With vdW-DF2, we obtain for the (110) surface of K in Im-3m (14.8 Å film) (remark: doubtful: the k-mesh, or the interpolation on it, may be too coarse) an E_vac − E_F of 1.32 eV. In experiments on it, the work function is 2.39 eV (single crystal, (110) face).

Calculations on the (11-20) face of alpha-manganese telluride (slab thickness = 8.4 Å) with GGA-PBE (remark: not the ground state) yield an E_vac − E_F of 4.65 eV. When MnTe (P63/mmc) is measured, the work function is 5.14 eV (film, UPS).

With GGA-PBEsol, we obtain for the (11-20) face of Hf5Zr in P-6m2 (slab thickness = 7.9 Å) an E_vac − E_F of 3.21 eV.

Calculations on the (100) face of Fe3Co2Ni in Cmmm (slab thickness = 5.7 Å) with GGA-PBEsol yield an E_vac − E_F of 4.92 eV.

Calculations on the (100) face of RuFe2 in Fmmm (slab thickness = 4.3 Å) with GGA-PBEsol yield an E_vac − E_F of 3.67 eV.

Calculations on the (001) face of V2Cl in C222 (slab thickness = 17.2 Å) with LDA yield an E_vac − E_F of 4.88 eV.

With PBE+D3(BJ), we obtain for the (110) surface of antifluorite Mg2Sn in Fm-3m (11.9 Å film) an E_vac − E_F of 3.85 eV.

With r2SCAN+D3(BJ)-ATM, we obtain for the (010) surface of Si4CGe3 in Cm (5.5 Å film) an E_vac − E_F of 5.11 eV.

Calculations on a sheet of 2H-vanadium disulfide (thickness of 2 layers) with PBE+D3(BJ) yield an E_vac − E_F of 5.97 eV.

Calculations on the (001) face of Ti2NbN3 in Immm (slab thickness = 9.1 Å) with GGA-PBEsol yield an E_vac − E_F of 3.53 eV.

With LDA, we obtain for a sheet of YZrCl2 in R3m (1 layer) (remark: doubtful) an E_vac − E_F of 5.17 eV.

With GGA-PBEsol, we obtain for the (110) face of MgHgS2 in P4/mmm (slab thickness = 13.6 Å) an E_vac − E_F of 4.95 eV.

Calculations on the (110) face of TiTaSi4 in F222 (slab thickness = 8.3 Å) with r²SCAN yield an E_vac − E_F of 4.21 eV.

Calculations on the (11-20) face of Ti2CN in R-3m (slab thickness = 4.5 Å) with vdW-DF yield an E_vac − E_F of 3.59 eV.

With optB88-vdW, we obtain for the (010) face of ZrNbZn2 in Amm2 (slab thickness = 6.3 Å) an E_vac − E_F of 3.24 eV.

With GGA-PBEsol, we obtain for the (110) face of fluorite-type titanium hydride (slab thickness = 14.1 Å) an E_vac − E_F of 3.23 eV.

Calculations on substitutional yttrium on the zirconium site (site 1 of 2) in a sheet of HfZr2TaS8 (1/4 substitution) with r²SCAN yield an E_vac − E_F of 5.30 eV.

Calculations on a sheet of HfZrTaS6 in Cm (2 layers) with PBE+D3(BJ) yield an E_vac − E_F of 5.27 eV.

With GGA-PBE, we obtain for the (110) face of ZrCoBi in F-43m (slab thickness = 6.6 Å) an E_vac − E_F of 3.95 eV.

Calculations on the (11-20) face of HfTiN2 in P-6m2 (slab thickness = 7.5 Å) with LDA yield an E_vac − E_F of 4.06 eV.

Calculations on the (001) face of W2MoSi6 in Immm (slab thickness = 19.4 Å) with LDA yield an E_vac − E_F of 5.14 eV.

With vdW-DF-C09, we obtain for a (110) film of Sc2BC2 (about 9 Å thick, with beryllium in place of the outermost scandium) an E_vac − E_F of 5.62 eV.

Calculations on the (010) face of CaMgSi (calcium magnesium silicide) in Pnma (slab thickness = 4.4 Å) with r²SCAN yield an E_vac − E_F of 2.71 eV.

Calculations on the (11-20) surface of Hf2CoAuSn2 in R3m (8.8 Å film) with LDA yield an E_vac − E_F of 4.33 eV.

Calculations on the (001) face of B27 titanium monosilicide (slab thickness = 5.0 Å) with GGA-PBE yield an E_vac − E_F of 4.30 eV.

Calculations on the (110) surface of BaSrCa8 in P4/m (18.6 Å film) with r²SCAN yield an E_vac − E_F of 2.77 eV.

With AM05, we obtain for Sn substituting for Ga in a sheet of GaAlO3 (1 in 7) (remark: doubtful) an E_vac − E_F of 7.05 eV.

With GGA-PBE, we obtain for the (110) face of Nb2Cr2CN in P4mm (slab thickness = 4.3 Å) (remark: doubtful) an E_vac − E_F of 3.70 eV.

Calculations on a sheet of Nb3Cl8 in P-3m1 (1 layer) with PBE+D3(BJ) yield an E_vac − E_F of 4.57 eV.

Calculations on a sheet of 1T-tantalum diselenide in P-3m1 (thickness of 3 layers) with r²SCAN yield an E_vac − E_F of 4.83 eV. Experiment gives TaSe2 (P63/mmc) a work function of 5.5 eV (film, 4 layers, in-situ ultraviolet photoemission).

With GGA-PBE, we obtain for the (11-20) face of TiTaSi2 in P-6m2 (slab thickness = 8.7 Å) an E_vac − E_F of 3.14 eV.

With BLYP, we obtain for the (001) face of δ′-dititanium nitride in I41/amd (slab thickness = 4.4 Å) an E_vac − E_F of 2.99 eV.